DFT results

Q: What does BLYP give for Hg₂STe (R3m, #160)?
A: The calculated band gap is 0.0 eV.

Q: What does r2SCAN give for ZrCoBi (F4̄3m, #216) (+3% equibiaxial strain in (110))?
A: The calculated band gap is 0.9 eV.

Q: What does HSE06@PBE give for CaSnZr2O6 (P4/mmm) (on the lattice of PbSnZr2O6)?
A: The calculated band gap is 4.0 eV.

Task: estimate the LDA result for CaTiO₂Se (Amm2, #38).
Answer: calculated band gap 1.7 eV

Q: What does AM05 give for NbTi2MoN4 (P4/mmm) (at 8 GPa)?
A: The calculated band gap is 0.0 eV.

Q: What does GFN1-xTB (tight binding) give for TaNbW₂Se₈ (Pmm2, #25) (-0.8% equibiaxial strain in (010))?
A: The calculated band gap is 0.0 eV.

Q: What does HSE06@PBE give for Cs₂YAgCl₆ (Fm3̄m, #225) (+2% equibiaxial strain in (001))?
A: The calculated band gap is 5.3 eV.

Q: What does WC give for Al3AsSb2 (P3m1)?
A: The calculated band gap is 0.3 eV.

Task: estimate the SCAN result for GaAlAs2 (P3m1).
Answer: calculated band gap 1.1 eV

Task: estimate the mBJ result for Cd2SSe (P-4m2) (-3.6% biaxial strain in the (001) plane).
Answer: calculated band gap 2.0 eV

Task: estimate the WC result for ZrNiSi4 (R-3m).
Answer: calculated band gap 0.0 eV

Q: What does HSE06 give for alpha-quartz GeO2 (P3121) (+0.75% uniaxial strain along [11-20])?
A: The calculated band gap is 5.1 eV.
Experiment gives unstrained GeO2 (hexagonal, quartz type, P3121) a band gap of 6.6 eV.

Task: estimate the r2SCAN result for LaSO (Cmce, #64) (+0.75% [100] uniaxial strain).
Answer: calculated band gap 1.8 eV
Experimentally, LaSO (Cmce) has an optical gap of 2.56 eV (the onset of absorption within the sulphur pairs, at an unstated temperature, by diffuse reflectance, on a powder).

Task: estimate the RPBE result for Au₂S₃ (gold trisulfide) (Fdd2, #43) (remark: doubtful: the gap is so narrow that the bands may be crossed or inverted).
Answer: calculated band gap 0.1 eV

Task: estimate the PBE result for cubic Na3SbSe4 (I-43m) (+2.4% biaxial strain in the (001) plane, other dimensions held).
Answer: calculated band gap 1.0 eV

Task: estimate the PBE result for MoWO₆ (P4mm, #99) (-2.4% (001) biaxial strain, out-of-plane dimension fixed).
Answer: calculated band gap 0.2 eV

Task: estimate the PBEsol result for AuCd₂ (Fm3̄m, #225).
Answer: calculated band gap 0.0 eV

Task: estimate the WC result for NbTiN₂ (P4/mmm, #123) (+1% equibiaxial strain in (100)).
Answer: calculated band gap 0.0 eV

Task: estimate the SCAN result for tetragonal Ruddlesden-Popper Sr₃Hf₂O₇ (6 GPa).
Answer: calculated band gap 4.3 eV

Q: What does rev-vdW-DF2 give for TiB₂ (titanium diboride) (P6/mmm, #191) (cell parameters taken from HfB₂)?
A: The calculated band gap is 0.0 eV.
When unstrained TiB2 (P6/mmm) is measured, the band gap is 0 eV (a metal, no gap).

Q: What does PBEsol give for MoFeNi₂ (Pmmm, #47) (+1% equibiaxial strain in (001))?
A: The calculated band gap is 0.0 eV.

Task: estimate the GLLB-SC result for BaSrHf₂O₆ (P4/mmm, #123) (-1% [110] uniaxial strain).
Answer: calculated band gap 6.6 eV

Q: What does HSE06 give for K₂YAuCl₆ (Fm3̄m, #225)?
A: The calculated band gap is 3.6 eV.

Q: What does HSE06@PBE give for B20 ruthenium monosilicide (remark: doubtful: the step to a band edge, which was taken from another method's bands, may not hold here)?
A: The calculated band gap is 0.5 eV.
In experiments on it, the band gap is 0.26 eV (electrical transport).

Q: What does PBE+D3(BJ) give for WMoS₄ (R3m, #160)?
A: The calculated band gap is 0.8 eV.
In experiments on Mo0.5W0.5S2 (R3m), the optical gap is 1.87 eV (nanostructure, 1 layer, 295 K, reflectance contrast).

Q: What does HSEsol give for an atomically thin sheet of Hf₄SnPtS₁₂?
A: The calculated band gap is 2.1 eV.

Q: What does GW (G0W0 from PBE) give for InAl3As4 (P-43m) (+2.25% uniaxial strain along [001], other dimensions held)?
A: The calculated band gap is 1.6 eV.

Task: estimate the LDA result for CaLa₂HfO₆ (P2₁/c, #14).
Answer: calculated band gap 4.5 eV

Task: estimate the HSE06@PBE result for NaLiTa2O6 (R3).
Answer: calculated band gap 5.2 eV

Task: estimate the r2SCAN result for chalcopyrite zinc germanium diphosphide (-2% equibiaxial strain in (001)).
Answer: calculated band gap 1.3 eV
Experiment gives unstrained ZnGeP2 (chalcopyrite, I-42d) a band gap of 2.2 eV (0 K, direct).

Q: What does PBE0 give for tetragonal perovskite lead(II) titanate (-0.5% equibiaxial strain in (001))?
A: The calculated band gap is 3.9 eV.

Task: estimate the vdW-DF-cx result for LuVHg (Fmm2, #42) (-1% equibiaxial strain in (010)).
Answer: calculated band gap 0.0 eV